Computed values

| Compound | Symmetry | Case | lab value | Theory | Remark | Result |
|---|---|---|---|---|---|---|
| calcium manganese oxide CaMnO2 | No. 141 | - | - | LDA (VWN) | - | net moment 0.00 μB/atom |
| Li2GeWSe6 | R3 | on the lattice of Li2GeWS6 | - | PBEsol | - | mean distance to the nearest neighbour 2.425 Å; mean distance from the Se site to its 4 nearest neighbours 2.522 Å |
| SnGe3Br8 | No. 187 | biaxial ε∥ = -3%, (0001) plane | - | HSE06@PBE | - | calculated smallest direct gap 2.688 eV |
| zinc-blende AlAs | F-43m | - | density 3.76 g/cm³ (zincblende), a = 5.661 Å (zincblende, 298 K) | PBE | - | density 3.592 g/cm³; mean distance to the nearest neighbour 2.482 Å; lattice constant a 5.733 Å; mean distance from the As site to its 4 nearest neighbours 2.482 Å |
| InVO3 | Pnma | on the lattice of InCrO3 | - | HSE06 | - | net moment 0.40 μB/atom |
| SrFeCO2 | P4/mmm | -1.5% uniaxial strain along [001] | - | PW91+U | - | net moment 0.41 μB/atom |
| In3P2As | No. 156 | ordered, space group P3m1, 33% unlike pairs | - | r2SCAN+rVV10 | doubtful: it includes the strain energy of another functional's geometry | energy of formation -0.34 eV/atom |
| beta-MgCl2 | P-3m1 | +0.5% biaxial strain in the (0001) plane | - | LDA | - | mean electron mass 0.35 m_e |
| barium calcium zirconium oxide BaCaZr2O6 | No. 44 | - | - | PBEsol | - | longest distance from Zr to its first shell of neighbours 2.123 Å |
| bismuth scandium aluminum oxide Bi2ScAlO6 | No. 123 | - | - | revPBE | - | energy of formation -1.92 eV/atom |
| iridium cobalt silicide IrCoSi4 | No. 123 | - | - | PBE | - | density 7.100 g/cm³; mean distance to the nearest neighbour 2.352 Å; lattice constant a 3.843 Å; lattice constant c 5.756 Å; mean distance from the Ir site to its 8 nearest neighbours 2.479 Å |
| calcite-type indium borate | - | - | - | MACE-MPA-0 (machine-learned potential) | - | energy of formation -2.21 eV/atom |
| dicalcium cuprate | No. 71 | [001], [100] shear strain component = +2.4% | - | SCAN | - | density of states within about 0.2 eV of the Fermi level 0.116 states/eV per atom |
| zinc-blende silicon carbide | - | at 2.5 GPa | SiC (3C, F-43m) at ambient pressure: smallest direct gap 6.0 eV (298 K) | revPBE | - | calculated smallest direct gap 4.554 eV |
| zirconium niobium nitride Zr4Nb2N3 | No. 12 | - | - | MACE-MPA-0 (machine-learned potential) | - | bulk modulus 202 GPa |
| Rb2Ni3S4 | Fmmm | - | - | LDA | - | calculated band gap 0.67 eV |
| Cs2PbGeI6 | No. 225 | - | - | PBEsol | - | birefringence (extraordinary less ordinary index) 0.000 |
| silver lanthanum iodide AgLaI4 | No. 26 | - | - | SCAN | - | hole mass (harmonic mean over directions) 1.722 m_e |
| titanium(III) oxyfluoride | No. 166 | biaxial ε∥ = +0.5%, (0001) plane | - | PBEsol | - | density of states within about 0.2 eV of the Fermi level 0.724 states/eV per atom; spin polarisation near the Fermi level 94.46 %; largest spin moment on one atom 0.904 μB; energy relative to the unstrained cell 0.308 meV/atom; mean in-plane stress, positive in tension 1.166 GPa |
| indium bismuth sulfide InBiS2 | No. 187 | - | - | PBE | - | density of states within about 0.2 eV of the Fermi level 0.233 states/eV per atom; mean Fermi velocity 3.826 10⁵ m/s |
| AuGaSSe | P3m1 | - | - | PBE+D3(BJ) | - | density of states within about 0.2 eV of the Fermi level 0.202 states/eV per atom; mean Fermi velocity 3.180 10⁵ m/s |
| Hf3Ti3NiAl2 intermetallic | No. 38 | - | - | RPBE | - | volume 18.5 Å³/atom |
| dimolybdenum nitride | No. 166 | [0001], [1-100] shear strain component = +2.25% | - | RPBE | - | density of states within about 0.2 eV of the Fermi level 0.564 states/eV per atom; mean Fermi velocity 4.106 10⁵ m/s |
| Ba3B2As4 | No. 19 | - | - | PBEsol | - | longest distance from B to its first shell of neighbours 1.874 Å |
| TiWNi2 intermetallic | No. 123 | - | - | PBEsol | - | density 11.26 g/cm³; mean distance to the nearest neighbour 2.627 Å; lattice constant a 2.636 Å; lattice constant c 7.412 Å; mean distance from the Ni site to its 13 nearest neighbours 2.713 Å |
| lithium cobalt phosphate | No. 82 | - | LiCoPO4 (olivine, orthorhombic, Pnma): saturation moment per atom 0.5143 μB (along b, pulsed-field magnetization) | r2SCAN | - | net moment 0.43 μB/atom |
| Cs2ScAgCl6 | P4/mmm | - | - | PET-OMat-S (machine-learned potential) | - | bulk modulus 19 GPa |
| zinc indium selenide | No. 82 | (001)-plane biaxial strain: +2%, cell clamped out of plane | - | PET-OMAD-S (machine-learned potential) | - | lowest optical phonon at the zone centre (negative if imaginary) 65.78 cm⁻¹ |
| silver tin antimonide Ag6SnSb | No. 25 | biaxial ε∥ = +3%, (001) plane | - | LAK | - | density of states within about 0.2 eV of the Fermi level 0.232 states/eV per atom |
| CuCo7 intermetallic | No. 123 | - | - | vdW-DF-C09 | - | density of states within about 0.2 eV of the Fermi level 1.151 states/eV per atom; spin polarisation near the Fermi level -72.80 %; largest spin moment on one atom 1.648 μB |
| Si3Ge2C3 | No. 35 | biaxial ε∥ = -1.5%, (001) plane | - | mBJ | doubtful: the gap is so narrow that the bands may be crossed or inverted | calculated smallest direct gap 0.025 eV |
| MoSSe | No. 187 | -1% strain applied along the [0001] axis | - | PBE+D3(BJ) | - | lowest optical phonon at the zone centre (negative if imaginary) 36.39 cm⁻¹ |